According to LAK, β-magnesium molybdate has a calculated electronic band gap of 4.14 eV. In experiments on it, the band gap is 4.97 eV (single crystal, optical absorption edge).